| crystal | symmetry | case | method | remark | result | observed |
|---|---|---|---|---|---|---|
| NbOBrI | - | two-dimensional (2D) nanosheet, biaxial strain ε_∥ = -1.5% | rVV10 | doubtful | energy relative to the unstrained cell 5.923 meV/atom; mean in-plane stress, positive in tension -1.991 N/m | - |
| ordered ZnS₀.₅Se₀.₅ | P4̄m2 | - | GGA-PBEsol | - | lowest optical phonon at the zone centre (negative if imaginary) 77.99 cm⁻¹; mean electronic relative permittivity 6.736; long-wavelength refractive index (mean over directions) 2.595 | - |
| GaNbS₄ | R3̄m | - | PET-MAD-S 1.6 (machine-learned potential) | - | bulk modulus 82 GPa | - |
| CoAg | P3m1 | AFM stacking of FM (112̄0) layers | GGA-PBEsol | - | density 10.16 g/cm³; mean distance to the nearest neighbour 2.436 Å | - |
| ordered SrZr₀.₅Ti₀.₅O₃ | Amm2 | input structure: Amm2 (No. 38) | HSE | - | calculated smallest direct gap 4.863 eV | - |
| Si-I | - | - | GGA-PBEsol | - | shear modulus (Hill average) 61.62 GPa; Young's modulus (Hill average) 151.7 GPa; elastic constant C11 156.7 GPa; elastic constant C12 62.40 GPa; elastic constant C44 73.69 GPa | shear modulus = 64.1 GPa, Young's modulus = 169 GPa (along cantilever length), C11 = 165.77 GPa (diamond, 298 K, p-type, 410 ohm cm, ultrasound), C12 = 64.4 GPa (single crystal), C44 = 79.51 GPa (298 K) |
| columbite TiO₂ | - | uniaxial [001] strain of -1.5% | GFN1-xTB (tight binding) | - | energy relative to the unstrained cell 1.435 meV/atom; uniaxial stress, positive in tension -3.360 GPa | - |
| Ba₂LaTaO₆ | R3̄ | biaxial ε_∥ = +3%, (0001) plane | GGA-PBE | - | lattice constant a 6.386 Å; lattice constant c 14.57 Å; density 6.686 g/cm³; mean distance to the nearest neighbour 2.238 Å; shortest distance from O to its first shell of neighbours 2.037 Å; longest distance from O to its first shell of neighbours 2.037 Å | - |
| TiSiO₄ | Cmmm | constrained to the SnSiO₄ lattice | GGA-PBE | - | mean distance to the nearest neighbour 1.891 Å; mean distance from the Ti site to its 6 nearest neighbours 2.014 Å | - |
| HfTi7Si8 | Pm | -2.4% uniaxial strain along [100], other dimensions held | r²SCAN | - | mean distance to the nearest neighbour 2.462 Å; shortest distance from Si to its first shell of neighbours 2.371 Å; longest distance from Si to its first shell of neighbours 2.806 Å | - |
| CdI2-type SnSe₂ | - | pressurized to 6 GPa | LDA | - | lowest optical phonon at the zone centre (negative if imaginary) 156.7 cm⁻¹ | - |
| ordered Pd₂Ge₀.₇₅Si₀.₂₅ | Pmm2 | - | MACE-MPA-0 (machine-learned potential) | - | volume 15.2 Å³ per atom | - |
| cubic perovskite PbSnO₃ | - | pressurized to 2 GPa | GGA-PBE | - | volume 13.9 Å³ per atom | PbSnO3 (Fd-3m) at ambient pressure: volume = 15.39 Å³/atom (diffraction) |
| MnFe₂Co | C2/m | uniaxial [100] strain of -1.2% | LDA | - | density of states within about 0.2 eV of the Fermi level 0.993 states/eV per atom; spin polarisation near the Fermi level 38.26 %; largest spin moment on one atom 2.552 μB | - |
| ZnAl | R3̄m | - | PBE+D3 | - | density of states within about 0.2 eV of the Fermi level 0.300 states/eV per atom; mean Fermi velocity 14.66 10⁵ m/s | - |
| LaZn2 | P6/mmm | at 4 GPa | GGA-PBEsol | - | volume 20.2 Å³ per atom | LaZn2 (Imma) at ambient pressure: volume = 23.00 Å³/atom (diffraction) |
| pyrite-type SnO₂ | - | +2% biaxial strain parallel to (111), zero out-of-plane strain | CHGNet 0.3.0 (machine-learned potential) | - | energy relative to the unstrained cell 9.292 meV/atom; mean in-plane stress, positive in tension 6.277 GPa | - |
| ordered Cd₀.₇₅Hg₀.₂₅Te | Pm | - | HSE06@PBE | - | calculated band gap 1.07 eV | Cd0.75Hg0.25Te (alloy, F-43m): optical gap = 1.03 eV (film, electrodeposited, annealed at 300 C, optical absorption) |
| CaTi2O5 | Cmcm | - | LDA | - | calculated band gap 2.73 eV | - |
| ordered In₀.₅Ga₀.₅S₀.₅Se₀.₅ | P6̄m2 | - | HSE06@PBE | - | calculated smallest direct gap 1.290 eV | - |
| HfNbTi₂O₈ | C2/m | - | MACE-MPA-0 (machine-learned potential) | - | shear modulus (Hill average) 81.81 GPa; Young's modulus (Hill average) 213.8 GPa; Poisson's ratio (Hill average) 0.307; longitudinal speed of sound in a polycrystal 7.076 km/s; transverse speed of sound in a polycrystal 3.735 km/s; elastic Debye temperature 547.9 K | - |
| MoN | P63/mmc | -1.6% biaxial strain in the (0001) plane | GGA-PBE | - | density of states within about 0.2 eV of the Fermi level 0.393 states/eV per atom; energy relative to the unstrained cell 11.86 meV/atom; mean in-plane stress, positive in tension -11.83 GPa | - |
| GeSi₂O₆ | C2 | - | PBEsol+D3(BJ) | doubtful: it includes the strain energy of another functional's geometry | formation energy -2.32 eV per atom | - |
| Ag | Fm3̄m | - | r2SCAN+rVV10 | - | density of states within about 0.2 eV of the Fermi level 0.254 states/eV per atom; mean Fermi velocity 14.76 10⁵ m/s; Drude plasma energy (mean over directions) 9.389 eV; resistivity times mean free path, ρλ (mean over directions) 8.415 10⁻¹⁶ Ω m² | plasma energy = 9.2 eV (Drude fit with constant interband permittivity) |
| CaLiAs | P6̄2m | - | GGA-PBE | - | volume 21.1 Å³ per atom | - |
| MgCo₃O₄ | P2/m | uniaxial [010] strain of -3.6% | GGA-PBEsol | - | density of states within about 0.4 eV of the Fermi level 0.671 states/eV per atom; largest spin moment on one atom 2.337 μB; energy relative to the unstrained cell 7.765 meV/atom; uniaxial stress, positive in tension -8.127 GPa | - |
| Li₂PdH₄ | I4/mmm | biaxial ε_∥ = +1.5%, (001) plane | GGA-PBE | - | lowest optical phonon at the zone centre (negative if imaginary) 192.3 cm⁻¹; mean electronic relative permittivity 4.690 | - |
| Fe₃Si | Pm3̄n | - | TPSS | doubtful | density of states within about 0.2 eV of the Fermi level 0.750 states/eV per atom | - |
| RuH₃ | R3̄c | pressurized to 4 GPa | GGA-PBE | - | density of states within about 0.2 eV of the Fermi level 0.508 states/eV per atom; largest spin moment on one atom 0.000 μB | - |
| Ag₉InSnBi | Amm2 | uniaxial [100] strain of +1.5% | GGA-PBEsol | - | lattice constant a 4.243 Å; lattice constant b 5.933 Å; lattice constant c 17.72 Å; density 10.52 g/cm³; mean distance to the nearest neighbour 2.892 Å; shortest distance from Ag to its first shell of neighbours 2.867 Å | - |
| wurtzite SiC | - | starting from the wurtzite structure | GGA-PBEsol | - | calculated smallest direct gap 3.859 eV | SiC (cubic, F-43m): smallest direct gap = 6.0 eV (300 K) |
| CaHF | F4̄3m | - | LDA | - | static dielectric constant 8.2 | - |